DFT results

At the PET-OMat-S (machine-learned potential) level, SrSiO3 (space group R-3, No. 148) shows a V/N of 12.0 Å3/atom. As measured, SrSiO3 (C2/c) has a volume of 14.87 Å³/atom (293 K, diffraction).
At the BEEF-vdW level, Ge3Pb3C2 (space group R3m, No. 160) shows a V/N of 22.8 Å3/atom.